hexagonal zinc sulfide (-2.4% uniaxial strain along [11-20]) was studied in PBEsol+D3(BJ), where its atomic volume equals 18.9 Å^3/atom. When unstrained ZnS (P63mc) is measured, the volume is 19.81 Å³/atom (diffraction). Within GGA-PBEsol, ZrWN2 [No. 174] is found to have an atomic volume of 11.4 Å^3/atom. AlBSF4 [No. 216] was studied in SevenNet-0 (machine-learned potential), where its atomic volume equals 12.5 Å^3/atom. LiBTe2 [No. 156] was studied in DFT-LDA, where its atomic volume equals 22.1 Å^3/atom. Within PET-OMAD-S (machine-learned potential), Cs2SrPbCl6 [No. 123] is found to have an atomic volume of 35.4 Å^3/atom. Within optB88-vdW, B2 AlRu [No. 221] is found to have an atomic volume of 13.6 Å^3/atom. When AlRu (Pm-3m) is measured, the volume is 13.39 Å³/atom (diffraction). TlSe-type thallium indium ditelluride (-1% biaxial strain in the (110) plane) was studied in CHGNet 0.3.0 (machine-learned potential), where its atomic volume equals 35.5 Å^3/atom. As measured, unstrained TlInTe2 (I4/mcm) has a volume of 32.28 Å³/atom (diffraction). Within PET-OMat-S (machine-learned potential), AuCu3-type LaBi3 is found to have an atomic volume of 31.7 Å^3/atom. Within PBE+D3(BJ), bismuth tellurochloride [No. 186] (+1% biaxial strain in the (0001) plane) is found to have an atomic volume of 32.7 Å^3/atom. Within rev-vdW-DF2, WMoS4 [No. 6] is found to have an atomic volume of 18.2 Å^3/atom. Within MEAM (force field), dhcp aluminum (+2% biaxial strain in the (0001) plane) is found to have an atomic volume of 17.0 Å^3/atom. In experiments on unstrained Al (Fm-3m), the volume is 16.60 Å³/atom (diffraction). Within GGA-PBEsol, BaB2S4 [No. 9] is found to have an atomic volume of 20.7 Å^3/atom. When it is measured, the volume is 20.99 Å³/atom (diffraction). Zn4ReGa [No. 216] was studied in GGA-PBEsol, where its atomic volume equals 13.8 Å^3/atom. PtFeNi6 [No. 225] (+0.75% biaxial strain in the (001) plane) was studied in PET-OMat-S (machine-learned potential), where its atomic volume equals 11.7 Å^3/atom. Within GGA-PBEsol, cobalt(II) selenide [No. 186] (at 3 GPa) is found to have an atomic volume of 15.8 Å^3/atom. In the lab, CoSe (P63/mmc) at ambient pressure shows a volume of 15.12 Å³/atom (diffraction). Within PET-MAD-S 1.6 (machine-learned potential), PdAg3Cu2Sn2 [No. 6] (+0.5% biaxial strain in the (100) plane) is found to have an atomic volume of 16.9 Å^3/atom. MgHf2O5 [No. 63] (-2.4% uniaxial strain along [010]) was studied in GGA-PBEsol, where its atomic volume equals 12.9 Å^3/atom. Ti5S8 [No. 12] (-1.2% biaxial strain in the (001) plane) was studied in GGA-PBEsol, where its atomic volume equals 17.0 Å^3/atom. In3GaP4 [P-43m] was studied in PET-MAD-S 1.6 (machine-learned potential), where its atomic volume equals 24.3 Å^3/atom. Within SevenNet-0 (machine-learned potential), Sr2BiNbO6 [No. 25] is found to have an atomic volume of 17.6 Å^3/atom. Within GGA-PBEsol, CoFe [No. 38] is found to have an atomic volume of 10.9 Å^3/atom. In the lab, CoFe (Pm-3m) shows a volume of 11.66 Å³/atom (diffraction). In4Se3S [No. 221] (-1.5% uniaxial strain along [111]) was studied in PET-OMat-S (machine-learned potential), where its atomic volume equals 25.2 Å^3/atom. Within PET-OMat-S (machine-learned potential), GdTiGe [I4/mmm] is found to have an atomic volume of 21.6 Å^3/atom. When it is measured, the volume is 21.28 Å³/atom (diffraction). SnHf6Ge7 [No. 12] was studied in PET-OMat-S (machine-learned potential) (remark: doubtful: it relaxed to a cell whose proportions differ from the given one's by over 8%), where its atomic volume equals 19.5 Å^3/atom. Within r2SCAN+D4, Cd2Zn3Se4Te [No. 44] is found to have an atomic volume of 26.0 Å^3/atom. Within GGA-PBE, GeSi5N8 [No. 6] (-1.5% uniaxial strain along [001]) is found to have an atomic volume of 10.9 Å^3/atom. AuSn2Bi2 [No. 21] was studied in GGA-PBEsol, where its atomic volume equals 27.1 Å^3/atom. Within MACE-MPA-0 (machine-learned potential), Mg2ZnO3 [No. 47] (at 3 GPa) is found to have an atomic volume of 9.7 Å^3/atom. Within GGA-PBE, AgCo2Sn [No. 25] is found to have an atomic volume of 15.4 Å^3/atom. Within PET-OMAD-S (machine-learned potential), Ga3InP3Sb [Pmm2] is found to have an atomic volume of 23.2 Å^3/atom. ZrMoN2 [No. 187] (+1% biaxial strain in the (0001) plane) was studied in GGA-PBEsol, where its atomic volume equals 11.0 Å^3/atom. Mg2TiSnO6 [R3] was studied in MACE-MPA-0 (machine-learned potential), where its atomic volume equals 11.2 Å^3/atom.